DFT results

compound; space group; system; experiment; functional; remark; calculated band gap Eg [eV]
ordered Sn0.5Si0.5O2; I-4, No. 82; -; -; HSE06; -; 4.96
Hf2OS5Sn; -; 2D slab; -; HSE06@PBE; -; 2.15
ordered Sn0.5Ge0.5O2; Pmn21, No. 31; -; -; HSE06@PBE; -; 2.37
Ti2BC; P21/m; (100) surface, 13.1 Å film; -; r²SCAN+rVV10; -; 0.00
Li3NbS4; P-43m, No. 215; -; -; HSE06@PBE; -; 4.08
Ag2CuS2TaTe2; Cmm2, No. 35; -; -; PBE0; -; 2.91
Hf2Nb3CN4; Cm; -; -; PBEsol; -; 0.00
MgNaSb; Cmc21, No. 36; -; -; HSE03; -; 1.24
SnSSe; P21/m; sheet, 3 layers; SnSSe (alloy, P-3m1): band gap = 1.59 eV (nanostructure, diffuse reflectance); HSE06@PBE; -; 1.40
ordered Cd0.25Zn0.75S0.75Te0.25; Cm, No. 8; -; -; PBEsol; doubtful: the gap is so narrow that the bands may be crossed or inverted; 0.14
indium oxide bromide; Pmmn, No. 59; -; -; HSE06@PBE; -; 3.08
ordered In0.5Ga0.5Sb (11-20); P3m1, No. 156; d_slab = 8.9 Å; bulk In0.5Ga0.5Sb (alloy, F-43m): band gap = 0.43 eV; LDA; -; 0.89
AlGa2N3; Imm2, No. 44; -; AlGa2N3 (alloy, P63mc): band gap = 4.09 eV (film, photoluminescence peak); HSE06@PBE; -; 3.80
copper indium selenide (100); Pmn21, No. 31; d_slab = 8.3 Å; bulk CuInSe2 (chalcopyrite, I-42d): band gap = 1.02 eV (approximate); PBE+D3(BJ); -; 0.41
ordered In0.5Ga0.5P0.5Sb0.5 (11-20); R3m, No. 160; d_slab = 6.4 Å; -; LDA; -; 0.23
stannic oxide; P3121, No. 152; -; SnO2 (rutile, P42/mnm): band gap = 3.8 eV (powder, UV-vis-NIR diffuse reflectance); PBE0@PBE; -; 4.02
ordered In0.75Al0.25P; Cm, No. 8; -; In0.75Al0.25P (alloy, P63mc): band gap = 2.05 eV (nanostructure, 300 K, cathodoluminescence); PBE+D4; -; 1.06
Ag2CuSn; P21/m, No. 11; -; -; PBEsol+D3(BJ); -; 0.00
lead(II) selenide; Cmcm, No. 63; 2D slab, number of layers: 3; bulk PbSe (NaCl type, Fm-3m): band gap = 0.26 eV (at L); HSE06@PBE; -; 1.43
wurtzite zinc(II) sulfide; P63mc, No. 186; -; band gap = 3.91 eV (2H, 2 K, gap at Gamma); PBE0@PBE; -; 3.96
SiH; P-3m1; sheet, 2 layers; -; rev-vdW-DF2; -; 2.12
B20 cobalt monosilicide; P213, No. 198; -; -; HSE06; -; 0.00
ilmenite-type lithium metatantalate; R-3, No. 148; -; LiTaO3 (R3c): band gap = 4.8 eV; HSE03; -; 5.65
Al2CTe (11-20); R3m, No. 160; d_slab = 5.5 Å; -; PBEsol; -; 0.16
Li4SeSO8; P-1; -; -; PBE0@PBE; -; 7.46
strontium disilicide; R-3m, No. 166; -; SrSi2 (SrSi2 type, P4332): band gap = 0.04 eV (thermal gap from carrier density at 180-300 K, Hall carrier density); PBE; -; 0.00
yttrium oxyselenide; I4/mmm, No. 139; -; -; LAK; -; 2.68
ordered Zr0.5Ti0.5O2 (010); P21212, No. 18; d_slab = 12.8 Å; bulk Zr0.5Ti0.5O2 (alloy, Pbcn): band gap = 3.65 eV (diffuse reflectance at room temperature); HSE03; -; 4.00
w-boron nitride (11-20); P63mc, No. 186; d_slab = 7.7 Å; bulk BN (phase not stated): band gap = 6.4 eV (300 K, indirect); LDA; -; 3.82
AlAsIn5Sb5; P1, No. 1; -; -; MS2; doubtful: the gap is so narrow that the bands may be crossed or inverted; 0.14
FeSi-type ruthenium monosilicide; -; -; band gap = 0.31 eV (activated resistivity); HSE06; doubtful: the step to a band edge, which was taken from another method's bands, may not hold here; 0.66
Ga2NbSc; -; thin (110)-oriented layer, thickness of about 8 Å, with substitution of the outermost Nb by Hf; -; optB88-vdW; -; 0.00